With DFT (LDA), we obtain for Al₂S₃ in Cc a mean atomic volume of 20.4 Å3/atom.

Calculations on ZrTaHf2 in Fm-3m with TM yield a mean atomic volume of 20.7 Å3/atom.

With DFT-PBEsol, we obtain for HgNa₂SiS₄ in I4̄2m (-3% [110] uniaxial strain) a mean atomic volume of 23.6 Å3/atom.

With HISS, we obtain for Bi₂SrBaNa₂ in P4̄m2 a mean atomic volume of 41.1 Å3/atom.

Calculations on TaW2Mo in Immm with DFT (r2SCAN) yield a mean atomic volume of 16.3 Å3/atom.

With DFT-PBEsol, we obtain for CdCsP in P6₃/mmc a mean atomic volume of 31.5 Å3/atom.

With rev-vdW-DF2, we obtain for TiNbSi2 in Immm a mean atomic volume of 15.3 Å3/atom.

With DFT-PBEsol, we obtain for TiTaCN in P31m a mean atomic volume of 11.1 Å3/atom.

With CHGNet 0.3.0 (machine-learned potential), we obtain for β-SnWO₄ a mean atomic volume of 19.9 Å3/atom. Experimentally, SnWO4 (Pnna) has a volume of 13.65 Å³/atom (diffraction).

Calculations on Ca3At4I2 in P-1 with r2SCAN+D3(BJ) yield a mean atomic volume of 42.5 Å3/atom.

Calculations on In₂CdS₄ in I4/m with DFT (r2SCAN) yield a mean atomic volume of 26.1 Å3/atom. As measured, In2CdS4 (Fd-3m) has a volume of 22.48 Å³/atom (diffraction).

With DFT (LDA), we obtain for AlN in F-43m (-0.75% uniaxial strain along [111]) a mean atomic volume of 10.2 Å3/atom. In the lab, unstrained AlN (P63mc) shows a volume of 10.43 Å³/atom (diffraction).